DFT results

At the DSH+SOC level, Ga2TaAsO8 (space group Cmmm) shows a computed min. direct gap of 4.164 eV.
According to evGW@r2SCAN, CdZnTe2 (space group Pmm2) (+2% biaxial strain in the (001) plane) has a computed min. direct gap of 1.807 eV.
According to DD-PBE0+SOC, strontium metaniobate (SrNb2O6) (space group C2/m, #12) has a computed min. direct gap of 6.067 eV. Experimentally, SrNb2O6 (P21/c) has a band gap of 4.18 eV (powder, UV-vis diffuse reflectance absorption edge).
At the HSE06 level, CsRbHgO2 (space group I4mm, #107) shows a computed min. direct gap of 3.548 eV.